Benchmark for D022 TiAl3 (I4/mmm)

### Thermal expansion at 300 K
| source | value | notes |
|---|---|---|
| a learned potential, quasi-harmonic to first order, on a structure that the potential relaxed and DFT didn't | 11.5 10⁻⁶/K | calculated |
| DFT-r2SCAN | 10.3 10⁻⁶/K | calculated |
| PET-OMAD-S (machine-learned potential) | 13.33 10⁻⁶/K | calculated |
| PBEsol, fully quasi-harmonic | 11.5 10⁻⁶/K | calculated |
| DFT-PBEsol | 10.55 10⁻⁶/K | calculated |
| PBEsol, quasi-harmonic to first order | 11 10⁻⁶/K | calculated |
| experiment | 10.65 10⁻⁶/K | 293 to 1143 K |
| experiment | 14 10⁻⁶/K | - |
| experiment | 13.5 10⁻⁶/K | - |

### C66
| source | value | notes |
|---|---|---|
| DFT-r2SCAN | 141 GPa | calculated |
| experiment | 116.5 GPa | tetragonal, single crystal |

### C44
| source | value | notes |
|---|---|---|
| DFT-PBE | 91.74 GPa | calculated |
| DFT-HSE06 | 101 GPa | calculated |
| DFT-PBEsol | 98.05 GPa | calculated |
| PET-OMat-S (machine-learned potential) | 86.16 GPa | calculated |
| PET-OMAD-S (machine-learned potential) | 89.55 GPa | calculated |
| MACE-MPA-0 (machine-learned potential) | 96.42 GPa | calculated |
| CHGNet 0.3.0 (machine-learned potential) | 29.73 GPa | calculated |
| DFT (LDA) | 102.4 GPa | calculated |
| DFT-r2SCAN | 104.5 GPa | calculated |
| PET-MAD-S 1.6 (machine-learned potential) | 100.2 GPa | calculated |
| experiment | 92 GPa | tetragonal, single crystal |

### C33
| source | value | notes |
|---|---|---|
| DFT-PBE | 214.8 GPa | calculated |
| DFT-PBEsol | 227.2 GPa | calculated |
| PET-MAD-S 1.6 (machine-learned potential) | 200.9 GPa | calculated |
| MACE-MPA-0 (machine-learned potential) | 245.6 GPa | calculated |
| PET-OMat-S (machine-learned potential) | 213.7 GPa | calculated |
| DFT (LDA) | 239.4 GPa | calculated |
| CHGNet 0.3.0 (machine-learned potential) | 139.4 GPa | calculated |
| DFT-r2SCAN | 236.4 GPa | calculated |
| PET-OMAD-S (machine-learned potential) | 202.2 GPa | calculated |
| DFT-HSE06 | 235 GPa | calculated |
| experiment | 217.5 GPa | tetragonal, single crystal |

### Bulk modulus
| source | value | notes |
|---|---|---|
| DFT-r2SCAN | 115.7 GPa | calculated |
| DFT (LDA) | 115.9 GPa | calculated |
| PET-OMat-S (machine-learned potential) | 100.3 GPa | calculated |
| CHGNet 0.3.0 (machine-learned potential) | 84.67 GPa | calculated |
| PET-MAD-S 1.6 (machine-learned potential) | 98.09 GPa | calculated |
| DFT-HSE06 | 114.6 GPa | calculated |
| DFT-PBEsol | 111.6 GPa | calculated |
| DFT-PBE | 106 GPa | calculated |
| the RPA on the bulk modulus (on r²SCAN's orbitals) | 108 GPa | calculated |
| MACE-MPA-0 (machine-learned potential) | 126.5 GPa | calculated |
| PET-OMAD-S (machine-learned potential) | 100.3 GPa | calculated |
| r²SCAN+rVV10 | 117 GPa | calculated |
| experiment | 97 GPa | ultrasonic pulse echo |
| experiment | 105.6 GPa | tI8, polycrystal, average of single-crystal constants |

### C12
| source | value | notes |
|---|---|---|
| DFT-PBEsol | 89.37 GPa | calculated |
| PET-OMat-S (machine-learned potential) | 79.48 GPa | calculated |
| DFT-PBE | 84.44 GPa | calculated |
| CHGNet 0.3.0 (machine-learned potential) | 75.51 GPa | calculated |
| MACE-MPA-0 (machine-learned potential) | 118.3 GPa | calculated |
| DFT-r2SCAN | 92.35 GPa | calculated |
| DFT (LDA) | 91.64 GPa | calculated |
| DFT-HSE06 | 93.47 GPa | calculated |
| PET-MAD-S 1.6 (machine-learned potential) | 77.74 GPa | calculated |
| PET-OMAD-S (machine-learned potential) | 79.38 GPa | calculated |
| experiment | 57.7 GPa | tetragonal, single crystal |

### Lattice constant a
| source | value | notes |
|---|---|---|
| revTPSS | 3.82 Å | calculated |
| revPBE+D3 | 3.77 Å | calculated |
| BLYP | 3.878 Å | calculated |
| rev-vdW-DF2 | 3.831 Å | calculated |
| DFT (LDA) | 3.781 Å | calculated |
| B3LYP | 3.834 Å | calculated |
| PBE0 | 3.81 Å | calculated |
| DFT-HSE06 | 3.81 Å | calculated |
| vdW-DF3-opt2 | 3.826 Å | calculated |
| DFT-r2SCAN | 3.824 Å | calculated |
| MS2 | 3.823 Å | calculated |
| DFT-PBE | 3.846 Å | calculated |
| OFR2 | 3.814 Å | calculated |
| DFT-PBEsol | 3.817 Å | calculated |
| experiment | 3.854 Å | DO22, powder diffraction |
| experiment | 3.85 Å | TiAl3 type (DO22) |
| experiment | 3.848 Å | - |
| experiment | 3.844 Å | D0_22 |

### Density
| source | value | notes |
|---|---|---|
| DFT-PBEsol | 3.434 g/cm³ | calculated |
| DFT-r2SCAN | 3.42 g/cm³ | calculated |
| DFT (LDA) | 3.516 g/cm³ | calculated |
| r²SCAN+rVV10 | 3.43 g/cm³ | calculated |
| DFT-PBE | 3.358 g/cm³ | calculated |
| experiment | 3.35 g/cm³ | - |
| experiment | 3.4 g/cm³ | - |

### Melting point
| source | value | notes |
|---|---|---|
| PET-MAD, by thermodynamic integration, by a universal potential | 1826 K | calculated |
| experiment | 1400 °C, or 1673 K | D0_22, incongruent, peritectic to liquid + TiAl |
| experiment | 1393 °C, or 1666 K | tI8 |

### Poisson's ratio
| source | value | notes |
|---|---|---|
| PET-MAD-S 1.6 (machine-learned potential) | 0.157 | calculated |
| DFT-PBE | 0.177 | calculated |
| DFT-r2SCAN | 0.172 | calculated |
| DFT-HSE06 | 0.173 | calculated |
| PET-OMat-S (machine-learned potential) | 0.181 | calculated |
| MACE-MPA-0 (machine-learned potential) | 0.222 | calculated |
| DFT-PBEsol | 0.176 | calculated |
| DFT (LDA) | 0.171 | calculated |
| CHGNet 0.3.0 (machine-learned potential) | 0.375 | calculated |
| PET-OMAD-S (machine-learned potential) | 0.177 | calculated |
| experiment | 0.16 | single crystal |
| experiment | 0.196 | ultrasonic pulse echo |
| experiment | 0.18 | - |